Computed values

Within HSE06, the (101) facet of Ta-Nb-W compound Ta4NbW (P4/mmm, No. 123) (9.3 Å thick film) is found to have a work function of 3.85 eV.

Sc4SiSe3 (I4/mmm, No. 139) was studied in LDA, where its electronic DOS in a window of about ±0.2 eV centered on the Fermi energy equals 0.420 states/eV per atom.

Within SevenNet-l3i5 (machine-learned potential), the Mg-Sc-Cu compound Mg2Sc3Cu (P4/mmm, No. 123) is found to have a V/N of 21.3 A^3/atom.

Within N12, TaB2 (tantalum boride) (I41/amd, No. 141) is found to have an electronic DOS in a window of about ±0.2 eV centered on the Fermi energy of 0.309 states/eV per atom.

Na at the Y position (NaY) in A-type Y2O3 (P-3m1, No. 164) (sublattice concentration 1/18) was studied in LDA (remark: doubtful: the moment doesn't fit the electron count, so bands are partly filled on this k-mesh), where its total magnetic moment per cell equals 1.816 μ_B and its maximum local spin moment equals 0.132 μ_B.

Within r²SCAN, Ca8Pt16Al11GaSi4 (Imm2, No. 44) is found to have an electronic DOS in a window of about ±0.4 eV centered on the Fermi energy of 0.447 states/eV per atom.

the Y-Ir-Ni compound Y2IrNi (Amm2, No. 38) was studied in MACE-MPA-0 (machine-learned potential), where its formation enthalpy equals -0.64 eV/atom.

Within PBEsol, Zr2Ti3RuN6 (zirconium titanium ruthenium nitride) (C2/m, No. 12) is found to have a bulk modulus K of 279 GPa.

Br substituting for O in BeO (P42/mnm) (1 in 32) was studied in PBEsol, where its calculated largest Eg near the Fermi energy equals 6.372 eV and its calculated gap between the highest occupied and lowest unoccupied levels equals 0.000 eV. Experiment gives undoped BeO (wurtzite, P63mc) a band gap of 10.6 eV.

I at the S position (IS) in chalcopyrite CuInS2 (sublattice concentration 1/16) was studied in PET-OMat-S (machine-learned potential), where its substitution energy E_sub equals 1.10 eV.

Within HSE12, the Hf-V-Mo compound HfV8Mo3 (P3m1, No. 156) is found to have an electronic DOS in a window of about ±0.4 eV centered on the Fermi energy of 0.391 states/eV per atom.

Within r²SCAN, a neutral Al vacancy defect (VAl) (site 2 of 3) in GaAl7As4Sb4 (R3, No. 146) (supercell size: 32 atoms) is found to have a mean outward relaxation of the nearest neighbours around the defect of -0.069 angstrom and a largest atomic shift in the host crystal of 0.566 angstrom.